DFT (PBEsol) predicts that tetragonal AuCu6Zn (P4/mmm, tetragonal) has a softest optical mode frequency at q = 0 (negative if unstable) of 90.35 cm^-1, a basal-plane ρ_e-ph at room temperature of 3.663 uOhm cm, a 300 K lattice-scattering resistivity along c of 3.163 uOhm cm, an electron-phonon mass enhancement parameter λ of 0.174 and an average distance an electron travels between collisions at room temperature of 25.35 nm.

MACE-MPA-0+D3(BJ) (machine-learned potential) predicts that monoclinic LaS2 (C2/m, monoclinic) has an atomic volume of 25 A^3/atom. In the lab, LaS2 (Pnma) shows a volume of 22.93 Å³/atom (diffraction).